At the GGA-PBEsol level, NiCoSi4 (C2/m) (+1.5% equibiaxial strain in (001), other strain components zero) (remark: doubtful) shows a strain energy of 7.015 meV per atom.

At the r²SCAN level, HfZr2Ta5Si4 (Cmm2) shows a formation energy per atom of -0.7 eV/atom.

According to PBE+rVV10L, Bi5Sb3 (R3m) has an average volume per atom of 34 A^3/atom.

At the HSE03 level, SnGeTe2 (R-3m) shows a calculated energy band gap of 0.4 eV.

According to DFT-LDA, Al2GaInO6 (R3) ((0001) in-plane biaxial strain of +1.5%) has a conduction-band effective mass of 0.29 mₑ.

According to DFT-LDA, CdK2Se2O6 (R-3m) has an average volume per atom of 15 A^3/atom. Experiment gives it a volume of 16.14 Å³/atom (298 K, diffraction).

According to r2SCAN+D3(BJ), ZnSn2CdO4 (P4mm) has a formation energy per atom of -1.3 eV/atom.

At the BLYP level, Ga4NPAs2 (I-4) (-1% biaxial strain in the (001) plane) shows an average volume per atom of 21 A^3/atom.

According to GGA-PBE, wurtzite cadmium sulfide ((0001) in-plane biaxial strain of +2%) has a strain energy of 5.706 meV per atom and an average in-plane normal stress (+ tensile, − compressive) of 1.759 GPa.

At the SevenNet-0 (machine-learned potential) level, TiO2 (titanium dioxide) (P6222) ((11-20) in-plane biaxial strain of -4.5%) shows an average volume per atom of 19 A^3/atom. When unstrained TiO2 (P42/mnm) is measured, the volume is 10.41 Å³/atom (diffraction).

According to DFT-LDA, Nb2SrBaO6 (Fm-3m) ((001) in-plane biaxial strain of +0.5%) has an average volume per atom of 13 A^3/atom.

At the HSE06@PBE level, GaInS2 (P-3m1) ((0001) in-plane biaxial strain of -1.5%) shows a calculated energy band gap of 2.1 eV.

According to r2SCAN+D3(BJ), Al2SeS (R3m) has a D_calc of 2.951 g/cm³, a mean NN distance of 2.373 angstrom, a lattice parameter along the a axis of 3.647 angstrom and an average Al-site bond length (4 nearest neighbors) of 2.423 angstrom.

According to GGA-PBEsol, NbZrGe2Si2 (C2) has a mean density of states in a window of roughly ±0.2 eV centred on EF of 0.251 states/eV per atom.

According to GGA-PBEsol, RuNb (R-3m) has a D_calc of 10.41 g/cm³, a mean NN distance of 2.753 angstrom, a lattice parameter along the a axis of 2.844 angstrom, a unit-cell parameter c of 13.26 angstrom and a d_min(Ru–any atom) of 2.753 angstrom.

At the PET-OMat-S+D3(BJ) (machine-learned potential) level, alpha-silicon nitride (uniaxial strain ε = +1.2% along [0001]) shows an average volume per atom of 11 A^3/atom. As measured, unstrained Si3N4 (P31c) has a volume of 10.49 Å³/atom (diffraction).

At the SCAN level, quartz (silica) (P3221) (remark: doubtful: it includes the strain energy of another functional's geometry) shows an energy difference ΔE with respect to the C2221 phase of -8.18 meV per atom.

According to DFT-LDA, rock-salt titanium nitride (Fm-3m) (+2% equibiaxial strain in (001), other strain components zero) has a mean density of states in a window of roughly ±0.2 eV centred on EF of 0.420 states/eV per atom, a ⟨vF⟩ of 7.050 10⁵ m/s, a strain energy of 17.12 meV per atom and an average in-plane normal stress (+ tensile, − compressive) of 14.74 GPa.

According to GGA-PBEsol, Au2Sb (P4/nmm) (at the lattice parameters of Cu2Sb) has a calculated energy band gap of 0.0 eV.

According to PET-OMat-S (machine-learned potential), Pd7Pt7Li2 (Cm) ((010) in-plane biaxial strain of +1.6%) has a strain energy of 6.621 meV per atom and an average in-plane normal stress (+ tensile, − compressive) of 4.367 GPa.

According to SevenNet-0 (machine-learned potential), ZrSiO4 (zirconium silicate) (Fmmm) has an average volume per atom of 25 A^3/atom. As measured, ZrSiO4 (I41/amd) has a volume of 10.99 Å³/atom (diffraction).

At the HSE06@PBE level, spinel tin nitride (Fd-3m) shows a calculated energy band gap of 1.2 eV. In the lab, it shows a band gap of 1.55 eV (γ, spinel).

According to r²SCAN, Cd3STe2 (Cm) (-1.2% biaxial strain in the (001) plane) has a hole conductivity effective mass (directional harmonic mean) of 0.230 mₑ, a strain energy of 2.332 meV per atom and an average in-plane normal stress (+ tensile, − compressive) of -0.857 GPa.

According to SevenNet-l3i5 (machine-learned potential), RhCu2Al3 (Fmm2) (remark: without LO-TO splitting) has a highest optical phonon frequency at Γ of 361 cm^-1.

According to DFT-LDA, Pb4S3Te (R-3m) has an average volume per atom of 26 A^3/atom.

At the r²SCAN level, HfTi (R-3m) (remark: doubtful: it includes the strain energy of another functional's geometry) shows an energy difference ΔE with respect to the Pmm2 phase of 127.7 meV per atom.

According to GGA-PBE, zinc-blende SnGe (uniaxial strain ε = +1% along [111]) has a calculated energy band gap of 0.0 eV.

At the PET-MAD-S 1.6 (machine-learned potential) level, AgHf2 (I4/mmm) shows a formation energy per atom of -0.1 eV/atom.

At the GGA-PBEsol level, Ga3PAsSb (P3m1) shows a D_calc of 5.114 g/cm³, a mean NN distance of 2.433 angstrom, a lattice parameter along the a axis of 4.055 angstrom, a unit-cell parameter c of 9.959 angstrom and an average Ga-site bond length (4 nearest neighbors) of 2.488 angstrom.

At the r2SCAN+rVV10 level, AlKTe2 (Amm2) shows a calculated energy band gap of 0.0 eV.

At the PET-OMAD-S (machine-learned potential) level, MoTi2CN2 (Imm2) shows a min. optical phonon freq. at Γ (imag. as negative) of 171.7 cm^-1.

According to GGA-PBEsol, TiSi3O8 (C2) has a formation energy per atom of -2.9 eV/atom.